Task: estimate the r2SCAN meta-GGA result for ordered Si₁.₅Ge₀.₅C(100) (No. 119) (6.6 Å film).
Answer: work function 4.46 eV

Q: What does DFT (PBE) give for a (111) film of AuAg₃ (about 10 Å thick, with Cd for the outermost Ag)?
A: The work function is 4.22 eV.

Q: What does optB88-vdW give for ZrTaN₂(101̄0) (No. 164) (10.4 Å film)?
A: The work function is 4.30 eV.

Q: What does LAK give for a sheet of C (under +3.2% of biaxial strain in its plane) (remark: doubtful)?
A: The work function is 4.48 eV.

Task: estimate the DFT (PBE) result for PdNiSi₂(010) (No. 11) (5.1 Å film).
Answer: work function 4.54 eV

Task: estimate the DFT (PBEsol) result for Cu₂MnSn(001) (No. 63) (4.3 Å film).
Answer: work function 4.38 eV

Task: estimate the DFT (PBE) result for NiAl(101̄1) (No. 191) (7.6 Å film).
Answer: work function 4.11 eV
Measurements on NiAl (Pm-3m) find a work function of 4.8 eV (single crystal, (110) face).

Q: What does DFT (PBE) give for the (010) surface of FeSb2 (Pnnm) (9.8 Å film)?
A: The work function is 4.67 eV.

Task: estimate the r2SCAN meta-GGA result for Cs₂AgF₄(001) (No. 139) (22.2 Å film).
Answer: work function 4.42 eV

Task: estimate the optB86b-vdW result for a (001) film of Cu (about 11 Å thick, with Pt for the outermost Cu).
Answer: work function 5.87 eV

Task: estimate the DFT (PBEsol) result for the (11-20) surface of Ge3Si3C2 (P3m1) (6.7 Å film).
Answer: work function 4.43 eV

Task: estimate the DFT (PBEsol) result for YVAl₆(100) (No. 107) (4.0 Å film).
Answer: work function 3.88 eV

Q: What does RPBE give for hcp Pt(112̄0) (No. 194) (8.3 Å film)?
A: The work function is 4.92 eV.
As measured, Pt (fcc, Fm-3m) has a work function of 5.65 eV (298 K).

Task: estimate the r2SCAN meta-GGA result for Ni₃Sn₄(001) (No. 12) (10.2 Å film).
Answer: work function 4.38 eV

Q: What does DFT (PBE) give for the (110) surface of V (Im-3m) (8.4 Å film)?
A: The work function is 4.78 eV.
Experimentally, V (Im-3m) has a work function of 4.44 eV (contact potential).

Q: What does r2SCAN meta-GGA give for TaVC₂(101̄0) (No. 166) (3.5 Å film)?
A: The work function is 3.90 eV.

Task: estimate the DFT (PBEsol) result for a sheet of ordered MoSe₀.₅Te₁.₅ (No. 6) (1 layer) (remark: doubtful).
Answer: work function 4.90 eV

Task: estimate the optB88-vdW result for Bi-I(112̄0) (13.7 Å film).
Answer: work function 4.31 eV
When Bi (rhombohedral, R-3m) is measured, the work function is 4.4 eV (photoelectric).

Q: What does DFT (PBEsol) give for zinc-blende GaBi(110) (13.4 Å film)?
A: The work function is 4.13 eV.

Task: estimate the r2SCAN meta-GGA result for pyrite-type CoSe₂(001) (8.8 Å film) (remark: doubtful).
Answer: work function 4.70 eV

Q: What does DFT (PBE) give for ordered PdGe₀.₅Si₀.₅(010) (No. 26) (6.3 Å film)?
A: The work function is 4.31 eV.

Q: What does DFT (PBEsol) give for a neutral Si antisite on the C site (site 2 of 3) in a sheet of PbSi₃C₃Sn (32-atom cell) (remark: doubtful)?
A: The work function is 4.11 eV.

Q: What does PBE+D3(BJ) give for a sheet of VSe2 (P-3m1) (4 layers) (remark: not the ground state)?
A: The work function is 5.02 eV.
In the lab, VSe2 (P-3m1) shows a work function of 5 eV (film, 1 layer, 300 K, synchrotron photoemission).

Q: What does PW91 give for TiMo₅(100) (No. 10) (11.0 Å film)?
A: The work function is 3.86 eV.

Q: What does DFT (PBEsol) give for Nb₂CN(100) (No. 44) (7.5 Å film)?
A: The work function is 3.62 eV.

Task: estimate the PBE+D3 result for CuSn₄(110) (No. 68) (11.1 Å film).
Answer: work function 4.03 eV

Task: estimate the DFT (PBEsol) result for ordered Hf₀.₅Ti₀.₅N(010) (No. 59) (8.8 Å film).
Answer: work function 2.49 eV

Q: What does r2SCAN meta-GGA give for a sheet of HfZr₂TaS₈?
A: The work function is 5.28 eV.

Q: What does r2SCAN meta-GGA give for a sheet of Hf₂ZrSnSe₈?
A: The work function is 6.12 eV.

Q: What does optB86b-vdW give for Sr₂CuO₃(001) (No. 71) (18.8 Å film)?
A: The work function is 2.40 eV.

Task: estimate the DFT (PBE) result for D022 TaAl₃(100) (9.7 Å film).
Answer: work function 4.37 eV
As measured, TaAl3 (phase not stated) has a work function of 3 eV (1500 K, approximate).

Q: What does DFT (PBE) give for C40 HfSn₂(0001) (7.6 Å film)?
A: The work function is 4.12 eV.